Calculated properties

[PBEsol] Ti3RuZn2, (101) film, about 9 Å thick ({310} on the underlying cubic axes), with Hf for the outermost Ti: magnetization M = 0.06 μB per atom
[HSEsol] Pt5S2Se6Te2 (P1, no. 1), Bi substituting for Te (BiTe) (site 1 of 2), 1 in every 4 substituted: mean density of states in a window of roughly ±0.4 eV centred on E_F = 0.144 states/eV per atom
[M06-SX] ZnAl4O7 (C2/c), neutral O vacancy (site 1 of 4), 48-atom cell: calculated largest eigenvalue gap in the neighborhood of the Fermi level = 3.651 eV, calculated occupied-unoccupied gap = 3.651 eV
[LDA] Cs3KCl4 (Cmmm, no. 65), neutral K-site vacancy (VK), cell size N_atoms = 32 (remark: doubtful: the moment doesn't fit the electron count, so bands are partly filled on this k-mesh): net spin magnetic moment per cell = 0.806 Bohr magnetons, max. atomic spin moment m_s = 0.081 Bohr magnetons
[LDA] B3P2As (P3m1), (11-20) surface, 9.8 Å film: E_vac − E_VBM = 5.59 eV
[OFR2] HfPdCuGa (F-43m, no. 216), Mo substituting for Hf (MoHf), 1 in every 8 substituted: mean density of states in a window of roughly ±0.4 eV centred on E_F = 0.334 states/eV per atom
[r2SCAN] (100)-oriented HfAu5 surface (C2/m, no. 12), 8.8 Å slab: surface energy per unit area = 1.10 J/m²
[r2SCAN+rVV10] Ba4AsBr5 (Immm), (100) surface, 9.7 Å film: electron affinity = 1.89 eV
[MACE-MPA-0 (machine-learned potential)] InGaPSb (Cm, no. 8), Cd substituting for In (CdIn) (next to 1 P and 3 Sb), 1 in every 9 substituted: ΔE_sub = 0.17 eV
[SOGGA] Ca4Cu3AgTe4F4 (I-42m) (remark: doubtful: it includes the strain energy of another functional's geometry): formation energy from the elements = -1.83 eV atom⁻¹
[r2SCAN+D4] In5N3As2 (R-3m, no. 166) (remark: doubtful: it includes the strain energy of another functional's geometry): formation energy from the elements = 0.15 eV atom⁻¹
[r2SCAN+rVV10] CoSO4 (Pnma, no. 62) (remark: not the ground state): max. atomic spin moment m_s = 2.644 Bohr magnetons; vs experiment: ordered moment 3.22 μB (for Co, 4.2 K, neutron diffraction)
[r2SCAN] Bi3AsSe3 (P21/m, no. 11), Cl substituting for Se (ClSe) (site 1 of 3), 1 in every 12 substituted: lattice parameter a = 8.385 Å, lattice constant b = 4.274 Å, lattice constant c = 12.54 Å, average of the 3 shortest interatomic distances from the doping site = 2.972 Å, relative change in volume per atom = -0.760 %
[PBEsol] (10-10)-oriented Cs2LiCrBr6 surface (P-3m1, no. 164), 6.4 Å slab: electron affinity = 3.57 eV
[N12] Co2FeSi (Fm-3m, no. 225), Sb substituting for Co (SbCo), 1 in every 16 substituted (remark: doubtful): net spin magnetic moment per cell = 38.2 Bohr magnetons
[PBEsol] SrAu5Ga (I-4m2), (100) surface, 3.6 Å film (remark: doubtful): mean density of states in a window of roughly ±0.2 eV centred on E_F = 0.353 states/eV per atom
[HSE06] Sc7GaN8 (C2/m, no. 12): calculated largest eigenvalue gap in the neighborhood of the Fermi level = 1.241 eV, calculated occupied-unoccupied gap = 1.241 eV
[r2SCAN+SOC] La2Pt3NiSi4 (P-4m2), neutral Pt vacancy (4-fold site), 30-atom cell: mean density of states in a window of roughly ±0.4 eV centred on E_F = 0.487 states/eV per atom
[HSE06] Nb6WRh (I4/mmm), (100) surface, 9.1 Å film: E_vac − E_F = 4.39 eV
[PBEsol] FeAsO4 (Pmn21, no. 31), Pb substituting for Fe (PbFe), 1 in every 4 substituted (remark: not the ground state): net spin magnetic moment per cell = 14 Bohr magnetons, max. atomic spin moment m_s = 3.855 Bohr magnetons
[r2SCAN] InB2P2As (P3m1), (11-20) surface, 5.2 Å film: calculated lowest direct bandgap = 0.349 eV
[r2SCAN] Sr2Sb2O2Se3 (C2/m): formation energy from the elements = -1.70 eV atom⁻¹
[PET-OMat-S (machine-learned potential)] MgS (Pmmn, no. 59), Au substituting for Mg (AuMg) (site 2 of 2), 1 in every 24 substituted: ΔE_sub = 3.32 eV
[HSE06] TiHf2S6 (P-31m, no. 162), freestanding sheet, number of layers: 1: calculated lowest direct bandgap = 2.094 eV